DFT results

formula & space group & system & experimental value & method & remark & result \\
\hline
312 MAX phase Ti3C2Sn & - & - & - & PBEsol & - & phonon contribution to the basal-plane electrical resistivity at room temperature 12.75 μΩ cm; c-axis resistivity due to electron-phonon scattering at room temperature 18.83 μΩ cm; λ 0.213; conduction-electron mean free path at room temperature 12.81 nm \\
NiZrP & P63/mmc, #194 & - & - & PBEsol & - & volume per atom 14.4 Å³ per atom \\
Lu3N2 & R-3m, #166 & - & - & PET-OMat-S (machine-learned potential) & - & volume per atom 16.8 Å³ per atom \\
Al2Te3 & R-3m, #166 & - & - & LDA & - & DOS within ~0.2 eV of E_F 0.288 states/eV per atom \\
Cu2Pt3 & R-3m, #166 & at 16 GPa & - & HSE06 & doubtful: the average over energy may be far from the value at the Fermi level itself, and can even change the other way & DOS within ~0.2 eV of E_F 0.464 states/eV per atom \\
Ga5NiLa & P4/mmm, #123 & - & - & HSE06 & - & E_form -0.48 eV atom⁻¹ \\
Tl3H2F & I4/mmm, #139 & - & - & MVS & - & average electron effective mass 0.34 mₑ \\
Cu3Pt2 & R-3m, #166 & - & - & SevenNet-l3i5 (machine-learned potential) & - & bulk elastic modulus 188 GPa \\
CrFePt2 & I-4m2 & - & - & PET-OMat-S (machine-learned potential) & - & G_H 121.3 GPa; aggregate Young's modulus Y (VRH) 301.4 GPa; elastic stiffness constant C11 321.4 GPa; elastic stiffness constant C12 166.9 GPa; elastic stiffness constant C13 129.4 GPa; elastic stiffness constant C33 274.7 GPa \\
LaCaSi2 & Cmcm, #63 & - & - & HSE06 & - & volume per atom 24.9 Å³ per atom \\
Ni7Ag & P4/mmm, #123 & - & - & r2SCAN+rVV10 & - & DOS within ~0.2 eV of E_F 1.136 states/eV per atom; spin polarisation near the Fermi level -72.67 %; largest atomic spin magnetic moment 0.796 Bohr magnetons \\
CsGeI3 & R3m & - & volume 42.79 Å³/atom (293 K, diffraction) & TPSS & - & volume per atom 44.9 Å³ per atom \\
Co2NiFeZr8 & P422, #89 & - & - & r²SCAN & - & E_form -0.15 eV atom⁻¹ \\
Cd3MgTe4 & P3m1, #156 & - & - & PBEsol & - & lowest zone-center optical phonon frequency (negative if imaginary) 23.30 cm-1 \\
SnCu2Ag & P4mm, #99 & - & - & PBEsol & - & volume per atom 15.8 Å³ per atom \\
PtBaSbGe2 & Fmm2, #42 & - & - & HSE06 & - & DOS within ~0.4 eV of E_F 0.223 states/eV per atom \\
CuTiB & Cmcm, #63 & under biaxial strain of -1.5% in the (001) plane & - & HSE06 & - & volume per atom 10.6 Å³ per atom \\
TiAl2 & Cmmm & +2.25% shear strain between [100] and [001] & - & HSE06 & - & theoretical bandgap 0.00 eV \\
Tl2La2SSe3 & P3m1, #156 & - & - & r²SCAN & - & E_form -1.69 eV atom⁻¹ \\
AlGa2BN4 & P-42m, #111 & under biaxial strain of +1.5% in the (001) plane & - & r²SCAN & without LO-TO splitting & ω_max(Γ) 754 cm-1 \\
ZnPtMg & Amm2, #38 & - & - & BLYP & - & volume per atom 16.3 Å³ per atom \\
Ba3TiSn2O9 & P-3m1 & - & - & PET-MAD-S 1.6 (machine-learned potential) & without LO-TO splitting & ω_max(Γ) 746 cm-1 \\
Sn2HfSe6 & C2/m, #12 & - & - & rVV10 & - & G_H 16.16 GPa; aggregate Young's modulus Y (VRH) 41.89 GPa; Poisson's ratio (Voigt–Reuss–Hill average) 0.296 \\
Bi2Ni2LaBa & P-3m1, #164 & - & - & PBEsol & - & lowest zone-center optical phonon frequency (negative if imaginary) 19.65 cm-1 \\